Calculated properties

Q: What does DFT-HSE06 give for KInO2 (11-20) in No. 194 (d_slab = 6.6 Å)?
A: The calculated bandgap is 3.3 eV.

Task: estimate the TASK result for monoclinic sodium metathioantimonite (001) (d_slab = 14.2 Å).
Answer: calculated bandgap 1.6 eV
Measurements on bulk NaSbS2 (monoclinic, C2/c) find a band gap of 1.73 eV (powder, 300 K, UV-Vis diffuse reflectance).

Task: estimate the GLLB-SC result for MgZn2Se2Te in Cmc21.
Answer: calculated bandgap 2.0 eV

Task: estimate the r²SCAN+SOC result for a neutral N vacancy (4-fold site) in Ca5TaN4F2 in Amm2 (36-atom cell).
Answer: N(E) within ~0.4 eV of EF 0.153 states/eV per atom

Task: estimate the DFT-r2SCAN result for a Pd_Ag center in Zr3Ag in No. 223 (doped with 12.5% palladium).
Answer: N(E) within ~0.4 eV of EF 1.080 states/eV per atom

Task: estimate the DFT-PBEsol result for the (111) surface of CrIr3 in Pm-3m (4.4 Å film).
Answer: N(E) within ~0.2 eV of EF 1.250 states/eV per atom and highest spin magnetic moment among all atomic sites 0.000 μ_B

Q: What does DFT-HSE06 give for S substituting for O (site 3 of 4) in Fe2Bi5O12 in P-1 (1 in 24) (remark: not the ground state)?
A: The N(E) within ~0.4 eV of EF is 0.081 states/eV per atom, the spin polarisation near the Fermi level is 51.73 %, the total magnetization of the cell is 8 μ_B and the highest spin magnetic moment among all atomic sites is 2.834 μ_B.

Task: estimate the DFT-r2SCAN result for the (100) surface of ScNi2Ge2 in I4/mmm (3.9 Å film).
Answer: γ_surf 1.5 J m-2

Task: estimate the DFT-PBEsol result for FePtNi2 in No. 123.
Answer: N(E) within ~0.4 eV of EF 0.931 states/eV per atom, spin polarisation near the Fermi level -54.05 % and highest spin magnetic moment among all atomic sites 3.036 μ_B

Q: What does DFT-r2SCAN give for a neutral Va_Mg center (12-fold site) in CaMg8Al4 in No. 12 (26-atom simulation cell, with respect to the elemental phases)?
A: The ΔEf is 0.9 eV.

Q: What does DFT-PBEsol give for a (010) slab of lead disulfide (PbS2) (thickness ≈ 10 Å, Mn substituted for the outermost Pb)?
A: The substituent–host NN distance in the slab is 2.382 Å.

Task: estimate the r²SCAN+SOC result for a neutral Zr_Sn center in Zr5AlSn2 in No. 15 (32-atom simulation cell, with respect to the elemental phases).
Answer: ΔEf 2.4 eV

Task: estimate the DFT-HSE06 result for a Sn_Ga center (next to 3 N) in GaAlNAs in No. 8 (1 in every 9 substituted).
Answer: N(E) within ~0.4 eV of EF 0.094 states/eV per atom

Task: estimate the r²SCAN+D3(BJ)-ATM result for Ga3NPSb (100) in No. 44 (d_slab = 5.5 Å).
Answer: work function 4.6 eV

Q: What does DFT-r2SCAN give for a vanadium substitutional on Sn in cadmium metastannate (CdSnO3) in No. 62 (1 in every 8 substituted)?
A: The calculated widest gap in the density of states around EF is 1.293 eV and the calculated HOMO-LUMO energy gap ΔEHL is 0.433 eV.
As measured, undoped CdSnO3 (Pnma) has a band gap of 3.0 eV (powder).

Q: What does DFT (LDA) give for a (001) slab of TiPSe (thickness: approx. 12 Å, indexing: ordered cell)?
A: The N(E) within ~0.2 eV of EF is 0.455 states/eV per atom.

Q: What does r²SCAN+SOC give for BaPdZnAl (11-20) in No. 160 (d_slab = 4.4 Å)?
A: The N(E) within ~0.2 eV of EF is 0.720 states/eV per atom.

Q: What does rMS-RPBEl give for a neutral In_i center in Ag6InSb in No. 123 (periodic cell with 32 atoms)?
A: The N(E) within ~0.4 eV of EF is 0.276 states/eV per atom.

Q: What does DFT-r2SCAN give for an O_N center in Ba2RhBiN in No. 123 (1 in every 6 substituted)?
A: The ΔE_sub is -2.6 eV.

Task: estimate the DFT-HSE06 result for Ag8As (100) in No. 139 (d_slab = 17.3 Å).
Answer: calculated bandgap 0.0 eV

Task: estimate the DFT-PBEsol result for Ni3Sb2As2 in No. 14.
Answer: lowest Γ-point phonon frequency excluding acoustic modes (imaginary reported as negative) 64.00 cm⁻¹

Q: What does DFT-PBEsol give for an Ir_Ag center in chalcopyrite silver indium disulfide in No. 122 (1 in every 8 substituted) (remark: doubtful: the moment doesn't fit the electron count, so bands are partly filled on this k-mesh)?
A: The total magnetization of the cell is 1.111 μ_B and the highest spin magnetic moment among all atomic sites is 0.466 μ_B.

Task: estimate the MACE-MPA-0 (machine-learned potential) result for a neutral Se vacancy (site 2 of 2) in Cu2HgSnSe3Te in Cm (32-atom cell, from the pure elements).
Answer: ΔEf 1.3 eV

Q: What does HISS give for Sc2PBi (11-20) in No. 166 (d_slab = 3.8 Å) (remark: doubtful: this k-mesh is coarse for a metal)?
A: The IP is 5.1 eV.